Simulation summary

formula; symmetry; system; method; volume [Å³ per atom]; measured
PdAu2; Cmcm; -; EAM (force field); 16.2; -
Zr3Ge3N8; R3; -; DFT (PBEsol); 12.5; -
cubic NiTi2 intermetallic; Fm-3m; -; RPBE; 17.1; NiTi2 (Fd-3m): volume 14.94 Å³/atom (diffraction)
marcasite-type FeP2; Pnnm; (001) biaxial strain, ε = +3%; MACE-MPA-0 (machine-learned potential); 13.0; -
TiHf3C3N; R3m; +2% biaxial strain in the (0001) plane; SevenNet-0 (machine-learned potential); 12.0; -
HfZrTi2Si2Ge2; Pm; -; DFT (r2SCAN); 16.6; -
TiO2-II; Pbcn; -; DFT (PBEsol); 10.2; TiO2 (P42/mnm): volume 10.39 Å³/atom (diffraction)
cubic lithium indium fluoride (Li3InF6); Fm-3m; -; DFT (PBEsol); 12.6; -
orthorhombic niobium phosphide (Nb2P5); Pnma; (001) biaxial strain, ε = +1%; SevenNet-0 (machine-learned potential); 16.3; -
rhombohedral yttrium scandium nitride (Y2Sc5N7); R-3m; (0001) biaxial strain, ε = +3%; DFT (LDA); 12.3; -
rhombohedral GeBiSbTe4; R-3m; under 8 GPa; r2SCAN+rVV10; 27.5; -
rhombohedral silver tantalum niobium oxide (Ag2TaNbO6); R-3; -; r2SCAN+rVV10; 12.0; -
YScIn2N4; C2/m; -; DFT (LDA); 12.4; -
orthorhombic Sr2IrO2S2; Imm2; -; vdW-DF-C09; 18.2; -
tetragonal Sr2AsH; P4/mmm; (001) biaxial strain, ε = -3%; PET-OMAD-S (machine-learned potential); 24.2; -
orthorhombic Zr4CN3; Cmmm; under uniaxial strain of -1% in the [001] direction; DFT (PBE); 12.3; -
hexagonal cadmium telluride (CdTe); P6_222; -; PET-OMAD-S (machine-learned potential); 30.4; CdTe (F-43m): volume 34.01 Å³/atom (diffraction)
Pt2Ni3Cu5; C2/m; +3% uniaxial strain along [100]; DFT (PBE); 12.6; -
MgZn2Te3; P3m1; -; MACE-MPA-0 (machine-learned potential); 31.4; -
rhombohedral cadmium mercury sulfide (CdHg4S5); R3m; -; SevenNet-l3i5 (machine-learned potential); 26.9; -
tetragonal lead cobalt rhenium oxide (Pb2CoReO6); I4/m; -; DFT (PBE); 12.8; -
tetragonal GaGeSbSe4; I-4m2; under 1.5 GPa; CHGNet 0.3.0 (machine-learned potential); 24.4; -
MgCd; Pm-3m; -; r2SCAN+rVV10; 20.6; MgCd (Pmma): volume 21.31 Å³/atom (diffraction)
trigonal zirconium tantalum niobium nitride (ZrTaNb4N6); P3m1; (0001) biaxial strain, ε = +1.5%; DFT (PBEsol); 10.9; -